We ran DFT (PBEsol) on Al3GaTe4 (I422) (at 3 GPa) and found that its lattice parameter a is 7.747 Å, its length of lattice vector c is 6.488 Å, its density is 5.638 g/cc and its ⟨dNN⟩ is 2.783 Å.

When WTaCSi (C2/m) (+1.2% (001) biaxial strain) is calculated with DFT (PBEsol), the lattice parameter a is 11.27 Å, the unit-cell edge length b is 3.124 Å, the length of lattice vector c is 6.256 Å, the density is 12.85 g/cc, the ⟨dNN⟩ is 2.266 Å and the shortest Si–neighbor distance in the first coordination shell is 2.480 Å.

We ran DFT (PBEsol) on rock-salt MgS (Fm-3m) and found that its lattice parameter a is 5.178 Å, its density is 2.696 g/cc, its ⟨dNN⟩ is 2.589 Å, its shortest Mg–neighbor distance in the first coordination shell is 2.589 Å and its maximum first-shell Mg–neighbour separation r_max is 2.589 Å. In the lab, MgS (Fm-3m) shows a = 5.203 Å (powder, X-ray diffraction) and a density of 2.66 g/cm³ (calculated from X-ray cell).

When BiZnF6 (R-3) (+1.2% axial strain in the [0001] direction) is calculated with DFT (PBEsol), the lattice parameter a is 5.537 Å, the length of lattice vector c is 14.52 Å, the density is 5.018 g/cc, the ⟨dNN⟩ is 2.014 Å, the shortest F–neighbor distance in the first coordination shell is 1.994 Å and the maximum first-shell F–neighbour separation r_max is 2.152 Å.